First-principles data

Q: What does PBE give for CoCl2 (R-3m)?
A: The volume is 24 Å³/atom.
In the lab, it shows a volume of 21.09 Å³/atom (diffraction).

Task: estimate the HSEsol result for CsNaBiF7 (R3m).
Answer: magnetic moment 0.0 μB/atom

Task: estimate the r²SCAN result for Th3PaO8 (R-3m).
Answer: energy above competing phases 7 meV/atom

Task: estimate the HSE06 result for Ca3AlSb3 (Cmce).
Answer: calculated least direct gap 0.94 eV and calculated band gap with spin-orbit coupling 0.73 eV
As measured, Ca3AlSb3 (Pnma) has a band gap of 0.65 eV.

Q: What does a study of an altermagnet's splitting in HSE06 (with r2SCAN+U's k-mesh correction) give for Ni2(PO4)F (I4_1/amd)?
A: The mean altermagnetic splitting in HSE06 is 0.081 eV.

Task: estimate the r²SCAN result for Y3NiIr2Sn3 (P-62m) (without spin polarization).
Answer: shear modulus 36 GPa and Young's modulus 99 GPa

Task: estimate the r2SCAN+rVV10 result for BiPtBr (P213).
Answer: density 10.55 g/cm³, energy above competing phases 342 meV/atom, cohesive energy 3.52 eV/atom and states at Fermi level 0.43 per eV per atom

Task: estimate the r2SCAN+rVV10 result for PaO2I (P-3m1).
Answer: formation energy -3.0 eV/atom